Computed values

DFT-HSE06 gives vacancy-ordered double perovskite Cs2TeBr6 (Fm-3m) (+0.75% uniaxial strain along [001]) a volume per atom of 39 Å3/atom. Experiment gives unstrained Cs2TeBr6 (Fm-3m) a volume of 35.71 Å³/atom (diffraction).
DFT-r2SCAN gives the Fe-Co-Ni compound Fe₅CoNi₆ (Immm) a ρ of 8.633 g/cc, a mean nearest-neighbour distance of 2.483 Å, a lattice parameter along the a axis of 3.526 Å, a b lattice parameter of 7.094 Å, a unit-cell parameter c of 10.62 Å and a mean Ni-site bond distance (CN = 12) of 2.501 Å.
DFT-r2SCAN predicts that LaYAl2 (Fm-3m) has a DOS within ~0.2 eV of EF of 0.299 states/eV per atom.
AM05 gives niobium tungsten cobalt germanide (Nb₃WCo₂Ge₃) (Amm2) a DOS within ~0.2 eV of EF of 0.784 states/eV per atom and a largest on-site spin moment of 0.000 μ_B.
PET-MAD-S 1.6 (machine-learned potential) predicts that lutetium selenide (Lu₆Se₅) (C2/m) (in the unit cell of Sc₆Se₅) has a GH of 58.74 GPa, a Hill-averaged Young's modulus of 151.3 GPa, a Poisson's ratio (Voigt–Reuss–Hill average) of 0.287, a longitudinal wave velocity of the polycrystalline aggregate of 4.365 km/s, a transverse acoustic velocity vT in polycrystalline form of 2.384 km/s and a ΘD (elastic) of 286.4 K.
DFT-r2SCAN gives Sr₄SbNBr₂ (P2₁/m) a calculated energy gap of 0.8 eV.
AM05 gives the Cd-Pd-Ga-Sn compound Cd₃PdGa₃Sn₂ (P6̄2m) (in the unit cell of Mg₃PdGa₃Sn₂) a calculated energy gap of 0.0 eV.
DFT-r2SCAN predicts that BeAg₂GeS₄ (I4̄) has a formation energy of -0.5 eV/atom.